Computed values

Sr2RuSnO6 (space group No. 87), +0.8% uniaxial strain along [001] by GGA-PBEsol => mean density of states in a window of roughly ±0.2 eV centred on E_F 0.504 states/eV per atom, spin polarisation in the vicinity of the Fermi level -99.60 %, largest atomic spin magnetic moment 1.377 μB, strain energy 0.567 meV per atom, longitudinal stress in uniaxial tension (+) or compression (−) 1.813 GPa
ScAlN2 (space group No. 164), +0.75% biaxial strain in the (0001) plane by LDA => theoretical lowest direct band-gap energy E_dir 1.322 eV
WSeTe (space group P-6m2) by revTPSS (remark: doubtful: it includes the strain energy of another functional's geometry) => ΔE vs. P63mc order 4.250 meV per atom
Cd2SSe (space group No. 123), +1% biaxial strain in the (001) plane by GGA-PBE (remark: doubtful) => mean density of states in a window of roughly ±0.2 eV centred on E_F 0.099 states/eV per atom
VS2, sheet, +3% uniaxial strain in its plane, at right angles to a shortest lattice vector, other dimensions held by revPBE => WF 5.53 eV
B3AsSb2 (space group I-4m2) by MACE-MPA-0 (machine-learned potential) => average volume per atom 16.9 Å³ per atom
SnSbCl (space group No. 156) by LDA (remark: doubtful) => mean density of states in a window of roughly ±0.2 eV centred on E_F 0.283 states/eV per atom
KCrSSe (space group No. 160) by PET-OMat-S (machine-learned potential) => average volume per atom 22.3 Å³ per atom
GaAlSeS (space group No. 156), +2.4% biaxial strain in the (0001) plane, other dimensions held by optB88-vdW => theoretical band-gap energy 1.20 eV
Pd3Ni3Mn2N2 (space group No. 99), +1.6% uniaxial strain along [001], other dimensions held by SevenNet-l3i5 (machine-learned potential) => strain energy -10.53 meV per atom, longitudinal stress in uniaxial tension (+) or compression (−) -2.067 GPa
NbAs (space group I41md) by GGA-PBE (remark: without LO-TO splitting) => ω_max(Γ) 261 cm⁻¹ [expt.: highest zone-centre phonon 275 cm⁻¹ (body-centred tetragonal, non-centrosymmetric (C4v), single crystal, 300 K, Raman spectroscopy)]
tetragonal CaTiO3 (space group I4/mcm), -1% biaxial strain in the (001) plane by GGA-PBE => average volume per atom 11.3 Å³ per atom [expt.: unstrained CaTiO3 (I4/mcm): volume 11.76 Å³/atom (298 K, diffraction)]
Be2RuPt (space group No. 123) by GGA-PBEsol => C13 146.5 GPa, C33 414.0 GPa, C44 111.5 GPa, ν_H 0.292, polycrystalline longitudinal sound velocity 5.686 km/s, polycrystalline shear wave velocity 3.080 km/s
GeSi2N4 (space group No. 11), +4.5% shear strain between [010] and [100] by GGA-PBE => electron effective mass 0.42 m0
RuPtCo4Si6 (space group I-42m) by PET-OMat-S (machine-learned potential) => isotropic shear modulus μ (Hill approximation) 35.02 GPa, Young's modulus (Voigt–Reuss–Hill average) 98.64 GPa, C11 238.9 GPa, C12 137.5 GPa, C13 162.9 GPa, C33 210.7 GPa
SnGeO4 (space group No. 65), +1.5% biaxial strain in the (010) plane by rigid-ion Morse (force field) => average volume per atom 10.9 Å³ per atom
WZ InP by HSE => theoretical band-gap energy 1.72 eV [expt.: InP (P63mc): band gap 1.42 eV (nanostructure, 300 K, photoluminescence)]
Pb2ZrTiO6 (space group No. 25) by LDA (remark: doubtful: the cell's symmetry or starting geometry may have kept it from a lower structure) => electron effective mass 0.87 m0
TiNiSi2 (space group No. 123) by MACE-MPA-0 (machine-learned potential) (remark: without LO-TO splitting) => ω_max(Γ) 339 cm⁻¹
In5GaPAs5 (space group No. 156), -1.5% biaxial strain in the (0001) plane by GGA-PBEsol => average volume per atom 26.3 Å³ per atom
Ga2SbAs3 (space group No. 44) by PET-MAD-S 1.6 (machine-learned potential) => compression modulus 43 GPa
SrCo2O3 (space group Cmmm), no spin by GGA-PBE (remark: doubtful) => mean density of states in a window of roughly ±0.4 eV centred on E_F 0.977 states/eV per atom
BaSrTi2O6 (space group No. 6) by GGA-PBE => ΔH_f -3.13 eV atom⁻¹
Ru2Al9 (space group P21/c) by PW91 => mean density of states in a window of roughly ±0.4 eV centred on E_F 0.373 states/eV per atom
spinel CoCr2O4 (space group No. 227) by HSE => largest atomic spin magnetic moment 2.463 μB
BaSrZrSnO6 (space group P42/mmc) by GGA-PBEsol => average volume per atom 14.0 Å³ per atom
RbKMg2F6 (space group No. 225) by SevenNet-l3i5 (machine-learned potential) => average volume per atom 13.7 Å³ per atom
TiS2 (space group P42/nmc) by r²SCAN => theoretical lowest direct band-gap energy E_dir 0.334 eV
Hg5Se4Te (space group No. 119), +2% uniaxial strain along [001], other dimensions held by MACE-MPA-0 (machine-learned potential) => strain energy 1.863 meV per atom, longitudinal stress in uniaxial tension (+) or compression (−) 0.929 GPa
SrPbTi2O6 (space group Pmm2), on the lattice of SrPbZr2O6 by GGA-PBE (remark: doubtful) => reciprocal of the direction-averaged inverse hole effective mass 1.306 m0
AlCo (space group Pm-3m), on the lattice of SiCo by GGA-PBEsol => theoretical band-gap energy 0.00 eV [expt.: unstrained AlCo (Pm-3m): band gap 0 eV (metallic, no gap)]
Nb3Mo3NiAl (space group No. 25) by PW91 => mean density of states in a window of roughly ±0.2 eV centred on E_F 1.194 states/eV per atom